With GGA-PBEsol, we obtain for Sn4Ge3Si5 in Cm (+3% biaxial strain in the (100) plane) a lattice constant a of 9.913 Å, a lattice constant b of 4.259 Å, a lattice constant c of 16.51 Å, a density of 4.201 g/cm³, a mean distance to the nearest neighbour of 2.499 Å and a shortest distance from Ge to its first shell of neighbours of 2.431 Å.
Calculations on FeRhPtAl in Pmmm (+1% uniaxial strain along [010]) with GGA-PBEsol yield a lattice constant a of 3.364 Å, a lattice constant b of 4.035 Å, a lattice constant c of 3.990 Å, a density of 11.68 g/cm³, a mean distance to the nearest neighbour of 2.610 Å and a shortest distance from Pt to its first shell of neighbours of 2.610 Å.
Calculations on tetragonal Ni<sub>3</sub>Pt<sub>2</sub>Co<sub>3</sub> in P-4m2, #115 (+1% isotropic strain within the (001) plane) with GGA-PBEsol yield a lattice constant a of 3.648 Å, a lattice constant c of 7.084 Å, a density of 13.09 g/cm³, a mean distance to the nearest neighbour of 2.537 Å, a shortest distance from Co to its first shell of neighbours of 2.531 Å and a longest distance from Co to its first shell of neighbours of 2.579 Å.
Calculations on rhombohedral Li<sub>5</sub>NCl<sub>2</sub> in R-3m, #166 (uniaxial [1-100] strain of -0.75%) with r²SCAN yield a lattice constant a of 3.604 Å, a lattice constant c of 28.59 Å, a density of 1.844 g/cm³, a mean distance to the nearest neighbour of 2.179 Å, a shortest distance from Cl to its first shell of neighbours of 2.499 Å and a longest distance from Cl to its first shell of neighbours of 2.562 Å.
With GGA-PBE, we obtain for rhombohedral Sn<sub>3</sub>ZrS<sub>8</sub> in R-3m, #166 (uniaxial [0001] strain of -2%) a lattice constant a of 7.494 Å, a lattice constant c of 17.87 Å, a density of 4.035 g/cm³, a mean distance to the nearest neighbour of 2.594 Å, a shortest distance from S to its first shell of neighbours of 2.589 Å and a longest distance from S to its first shell of neighbours of 2.602 Å.
With GGA-PBEsol, we obtain for orthorhombic AlGa<sub>3</sub>N<sub>2</sub>As<sub>2</sub> in Cmm2, #35 (-2% isotropic strain within the (001) plane) a lattice constant a of 6.971 Å, a lattice constant b of 7.045 Å, a lattice constant c of 5.191 Å, a density of 5.393 g/cm³, a mean distance to the nearest neighbour of 2.086 Å and a shortest distance from N to its first shell of neighbours of 1.943 Å.
Calculations on orthorhombic PdPtSi<sub>2</sub> in Pmn2<sub>1</sub>, #31 with GGA-PBEsol yield a lattice constant a of 3.559 Å, a lattice constant b of 5.544 Å, a lattice constant c of 5.967 Å, a density of 10.09 g/cm³ and a mean distance to the nearest neighbour of 2.423 Å.
With rev-vdW-DF2, we obtain for orthorhombic PbBeF<sub>4</sub> in Pnma, #62 (at 0.5 gigapascals) a lattice constant a of 8.842 Å, a lattice constant b of 5.388 Å, a lattice constant c of 7.154 Å, a density of 5.695 g/cm³, a mean distance to the nearest neighbour of 1.690 Å and a shortest distance from Pb to its first shell of neighbours of 2.346 Å. As measured, PbBeF4 (Pnma) has a = 8.435, b = 5.341, c = 6.875 Å (diffraction, on the paper's own axes).
Calculations on hcp copper (+1.6% isotropic strain within the (0001) plane) with GGA-PBEsol yield a lattice constant a of 2.564 Å, a lattice constant c of 4.076 Å, a density of 9.090 g/cm³, a mean distance to the nearest neighbour of 2.519 Å, a shortest distance from Cu to its first shell of neighbours of 2.519 Å and a longest distance from Cu to its first shell of neighbours of 2.564 Å. In experiments on unstrained Cu (Fm-3m), the density is 8960 kg/m³ (at STP).
With r²SCAN, we obtain for In2AlAs3 in Pm (-2.4% uniaxial strain along [100]) a lattice constant a of 7.124 Å, a lattice constant b of 4.251 Å, a lattice constant c of 10.36 Å, a density of 5.096 g/cm³, a mean distance to the nearest neighbour of 2.525 Å and a shortest distance from In to its first shell of neighbours of 2.580 Å.
Calculations on monoclinic Cr<sub>2</sub>Rb<sub>2</sub>Cs<sub>2</sub>O<sub>5</sub> in C2/c, #15 with PBE+U yield a lattice constant a of 7.570 Å, a lattice constant b of 18.05 Å, a lattice constant c of 7.401 Å and a β of the conventional cell of 101.8 °.
Calculations on tetragonal SiGe<sub>5</sub> in I-4m2, #119 (at 1.5 gigapascals) with GGA-PBEsol yield a lattice constant a of 3.970 Å, a lattice constant c of 16.75 Å, a density of 4.920 g/cm³, a mean distance to the nearest neighbour of 2.420 Å, a shortest distance from Ge to its first shell of neighbours of 2.404 Å and a longest distance from Ge to its first shell of neighbours of 2.441 Å.
With GGA-PBE, we obtain for an isolated sheet of ZrWS<sub>4</sub> (uniaxial ΔL/L<sub>0</sub> = -0.5% along the in-plane direction orthogonal to a shortest lattice vector) a lattice constant a of 3.341 Å, a lattice constant b of 5.894 Å, a mean distance to the nearest neighbour of 2.458 Å, a height between the outermost atoms of 3.218 Å, a shortest distance from S to its first shell of neighbours of 2.443 Å and a longest distance from S to its first shell of neighbours of 2.621 Å.
Calculations on rhombohedral InCdScO<sub>4</sub> in R3m, #160 (at 6 gigapascals) with GGA-PBE yield a lattice constant a of 3.449 Å, a lattice constant c of 27.85 Å, a density of 5.837 g/cm³, a mean distance to the nearest neighbour of 2.105 Å, a shortest distance from Sc to its first shell of neighbours of 1.992 Å and a longest distance from Sc to its first shell of neighbours of 2.122 Å.
With GGA-PBEsol, we obtain for PbMg3S4 in R3m (at 1.5 GPa) a lattice constant a of 4.003 Å, a lattice constant c of 42.04 Å, a density of 3.486 g/cm³, a mean distance to the nearest neighbour of 2.468 Å, a shortest distance from Mg to its first shell of neighbours of 2.421 Å and a longest distance from Mg to its first shell of neighbours of 2.457 Å.
Calculations on orthorhombic PtHfSi in Pnma, #62 (+2.4% isotropic strain within the (001) plane) with GGA-PBEsol yield a lattice constant a of 6.682 Å, a lattice constant b of 3.958 Å, a lattice constant c of 7.372 Å, a density of 13.69 g/cm³, a mean distance to the nearest neighbour of 2.546 Å and a shortest distance from Hf to its first shell of neighbours of 2.729 Å. In the lab, PtHfSi (Pnma) shows a = 6.544, b = 3.88, c = 7.5 Å (X-ray diffraction, on the paper's own axes).